How well do first-principles methods describe Zr2Rh (I4/mcm)?

Band gap
- calculated, HISS: 0.00 eV
- calculated, PBEsol+SOC: 0.00 eV
- calculated, MS-B86bl: 0.00 eV
- calculated, LDA (VWN): 0.00 eV
- calculated, r2SCAN+rVV10: 0.00 eV
- calculated, PBEsol+DMFT: 0.00 eV
- calculated, DFT-r2SCAN: 0.00 eV
- calculated, WC: 0.00 eV
- calculated, LAK: 0.00 eV
- calculated, DFT-PBE: 0.00 eV
- calculated, DFT-HSE06: 0.00 eV
- calculated, revTPSS: 0.00 eV
- calculated, DFT-PBEsol: 0.00 eV
- calculated, DFT (LDA): 0.00 eV
- experiment: 0 eV (a metal, no gap)

Debye temperature
- calculated, DFT-r2SCAN: 131 K
- experiment: 188 K (calorimetric, ac calorimetry)
- experiment: 212 K (calorimetric)

Lattice constant c
- calculated, DFT-PBEsol: 5.534 Å
- calculated, DFT-r2SCAN: 5.652 Å
- experiment: 5.604 Å (CuAl2 type, quenched from 1000 C)
- experiment: 5.605 Å
- experiment: 5.606 Å (CuAl2 type)

Lattice constant a
- calculated, DFT-r2SCAN: 6.493 Å
- calculated, DFT-PBEsol: 6.452 Å
- experiment: 6.496 Å

Superconducting temperature
- calculated, isotropic Eliashberg theory in PBEsol: 14.7 K
- calculated, anisotropic Eliashberg theory in PBEsol: 14.9 K
- experiment: 10.8 K (C16)
- experiment: 11.1 K (C16)
- experiment: 11.3 K (33 at% Rh)